First-principles data

MGGAC gives monoclinic intermetallic CoNi2Cu5 (C2/m, No. 12) a magnetization M of 0.31 μ_B/atom.

DFT (PBEsol) predicts that inverse Heusler Fe2CoGe ((110) in-plane biaxial strain of +2%) has a magnetization M of 1.26 μ_B/atom. As measured, unstrained Fe2CoGe (F-43m) has a saturation moment per atom of 1.25 μB (polycrystal, 5 K, SQUID magnetometry at 5 T).

HISS predicts that triclinic chromium selenide (Cr3Se4) (P-1, No. 2) ((001) in-plane biaxial strain of +3%) has a magnetization M of 0.00 μ_B/atom.

hybrid DFT (HSE06) predicts that monoclinic hafnium zirconium vanadium nitride (HfZr2VN4) (Cm, No. 8) (under uniaxial strain of +0.75% in the [100] direction) has a magnetization M of 0.00 μ_B/atom.

PBEsol+SOC predicts that tetragonal intermetallic NbMnPd6 (P4/mmm, No. 123) has a magnetization M of 0.57 μ_B/atom.

DFT (r2SCAN) predicts that triclinic intermetallic TaMoCo5Pt (P1, No. 1) has a magnetization M of 0.49 μ_B/atom.

DFT (r2SCAN) predicts that full-Heusler MnCo2Al ((110) in-plane biaxial strain of +0.8%) has a magnetization M of 1.03 μ_B/atom. Measurements on unstrained MnCo2Al (Fm-3m) find a saturation moment per atom of 1 μB.

DFT (PBEsol) gives tetragonal intermetallic ScNbMn2 (P4/mmm, No. 123) a magnetization M of 0.34 μ_B/atom.

DFT (PBEsol) gives orthorhombic vanadium monoselenide (Cmcm, No. 63) (under uniaxial strain of +3% in the [010] direction) a magnetization M of 0.00 μ_B/atom.

LAK gives monoclinic cesium titanium selenide (CsTiSe2) (C2/c, No. 15) ((100) in-plane biaxial strain of -3%) a magnetization M of 0.25 μ_B/atom.

DFT (r2SCAN) gives MnC18N5H16O4 (P-1) (+4.5% uniaxial strain along [001], other dimensions held) a magnetization M of 0.09 μ_B/atom.

DFT (PBEsol) predicts that orthorhombic intermetallic Mn3Co3Ni2 (Immm, No. 71) (+3% biaxial strain in (100), no Poisson relaxation) has a magnetization M of 1.67 μ_B/atom.